Calculated properties

ordered LiTa0.5Nb0.5O3 [R-3], (11-20) facet, t_film = 7.8 Å
functional: GGA-PBEsol
ionization potential: 6.80 eV

ordered GaTe0.25Se0.25S0.5 [Pm]
functional: LDA
remark: doubtful: it relaxed to a cell whose proportions differ from the given one's by over 8%
formation energy from the elements: -0.49 eV/atom

ordered In0.5Al0.125Ga0.375Se0.5Te0.5, two-dimensional structure
functional: PW91
calculated band gap: 0.50 eV

In4Ga2Se5S [Cm]
functional: PBE+D3(BJ)
a-axis lattice constant: 16.50 Å
b-axis length: 3.903 Å
c-axis length: 12.14 Å
ρ: 5.259 g/cm3
mean nearest-neighbour distance: 2.551 Å
conventional-cell β: 124.1 degrees

Ge5Si7 [Cm], neutral Ge vacancy (site 2 of 5), 36-atom cell, Ge-rich
functional: GGA-PBEsol
energy of formation: 3.38 eV

TaNbAl6 [Cmmm], neutral Al vacancy (site 1 of 3), 32-atom cell, from the pure elements
functional: GGA-PBEsol
energy of formation: 2.28 eV

CdMnCl4 [C2/m]
functional: LDA
incompressibility: 28 GPa

α-As
functional: LDA
G_Hill: 47.05 GPa
isotropic Young's modulus in the Voigt–Reuss–Hill (VRH) scheme: 113.5 GPa
elastic tensor component C11: 165.7 GPa
elastic tensor component C12: 39.24 GPa
elastic tensor component C13: 34.80 GPa
elastic tensor component C33: 73.38 GPa
measured: Young's modulus 39 GPa, C11 123.6 GPa (295 K, quoted from Pace et al.), C12 30.3 GPa (single crystal, ultrasonic pulse echo), C13 64.3 GPa (trigonal, single crystal, 298 K), C33 59.11 GPa (295 K, quoted from Pace et al.)

Nb4Ag3Al6Si3 [Pmm2]
functional: PET-OMat-S (machine-learned potential)
incompressibility: 124 GPa

NiTi2 [Fm-3m], (111) facet, t_film = 16.9 Å
functional: GGA-PBEsol
remark: doubtful: it includes the strain energy of another functional's geometry
surface formation energy: 1.63 J m⁻²

bcc In
functional: GGA-PBEsol
remark: doubtful
N(E) within ~0.4 eV of E_F: 0.493 states/eV per atom

pseudobrookite-type Ti3O5, (001) facet, t_film = 9.7 Å
functional: GGA-PBE
remark: doubtful: it includes the strain energy of another functional's geometry
surface formation energy: 0.94 J m⁻²

Si6CGe5 [P3m1]
functional: GGA-PBE
N(E) within ~0.4 eV of E_F: 0.077 states/eV per atom

ordered Al2Sn0.5Si0.5O5 [Amm2]
functional: SevenNet-0 (machine-learned potential)
incompressibility: 185 GPa

Sc2InN3 [P-3m1]
functional: MACE-MPA-0 (machine-learned potential)
mean atomic volume: 12.0 Å³ per atom

MoSeTe [P3m1]
functional: PBE+D3(BJ)
a-axis lattice constant: 3.380 Å
c-axis length: 26.35 Å
ρ: 7.705 g/cm3
mean nearest-neighbour distance: 2.593 Å
average layer spacing d_avg: 6.588 Å

CoNiCu, (100)-oriented slab, thickness ≈ 12 Å, indexed as {0001} in the underlying hexagonal cell
functional: RPBE
total magnetic moment per atom: 0.74 μ_B/atom

FeCoNi [P3m1], (11-20) facet, t_film = 3.8 Å
functional: GGA-PBE
total magnetic moment per atom: 1.79 μ_B/atom

ordered NbS1.5Se0.5 [P-6m2]
functional: GFN1-xTB (tight binding)
N(E) within ~0.4 eV of E_F: 1.025 states/eV per atom

IrCoGeSi [P2_1], (100) facet, t_film = 4.6 Å
functional: GGA-PBE
conduction band minimum below the vacuum level: 4.71 eV

Ga2InN3 [P3m1]
functional: GGA-PBEsol
a-axis lattice constant: 3.290 Å
c-axis length: 8.130 Å

ordered Si3.5Ge0.5C3 [Imm2], point defect In_Si (site 3 of 4), x_In = 7.14%
functional: GGA-PBE
remark: doubtful: the k-mesh, or the interpolation on it, may be too coarse
N(E) within ~0.4 eV of E_F: 0.034 states/eV per atom

IrSnO4 [Cmmm], (100) facet, t_film = 6.6 Å
functional: GGA-PBE
N(E) within ~0.2 eV of E_F: 0.472 states/eV per atom
spin polarisation near the Fermi level: -8.30 %
highest spin moment of any atom: 0.310 Bohr magnetons

HfWO4 [Cmmm], (010) facet, t_film = 6.9 Å
functional: r²SCAN
N(E) within ~0.2 eV of E_F: 0.638 states/eV per atom

SnSi2CGe2 [Imm2], (100) facet, t_film = 5.4 Å
functional: GGA-PBEsol
mean nearest-neighbour distance: 2.172 Å
film thickness (nucleus to nucleus): 4.812 Å
shortest interatomic distance d_min: 1.413 Å

In3AlP3As [P3m1]
functional: r²SCAN
calculated largest spacing between adjacent energy levels near the Fermi level: 1.068 eV
calculated energy separation between the highest filled and lowest empty states: 1.068 eV

In2Ga4ScAlO12 [P1]
functional: GGA-PBEsol
remark: doubtful: it includes the strain energy of another functional's geometry
energy of mixing ΔE_mix (reference states: InGa2AlO6 and InGa2ScO6, both in space group Cm): 5.157 meV per atom

ordered BaSc2Hf0.5Zr0.5O6 [Pm]
functional: GGA-PBEsol
energy of mixing ΔE_mix (reference states: BaSc2HfO6 and BaSc2ZrO6, both in space group Pmc21): 0.149 meV per atom

ordered Sn0.125Si0.875C [Cm]
functional: PET-OMat-S (machine-learned potential)
G_Hill: 160.6 GPa
isotropic Young's modulus in the Voigt–Reuss–Hill (VRH) scheme: 376.7 GPa
VRH Poisson's ratio: 0.173
estimated Vickers hardness (empirical correlation): 24.25 GPa

YMnAs2 [P4/nmm]
functional: MACE-MPA-0 (machine-learned potential)
mean atomic volume: 19.0 Å³ per atom

alpha-quartz SiO2 [P3_121], (0001) facet, t_film = 9.1 Å
functional: MACE-MPA-0 (machine-learned potential)
surface formation energy: 2.20 J m⁻²
measured: SiO2 (quartz, P3121): mean surface energy 0.78 J/m² (powder)

chalcopyrite CuGaSe2, point defect Cd_Ga, site fraction 1/8
functional: LDA
substitutional energy: 0.61 eV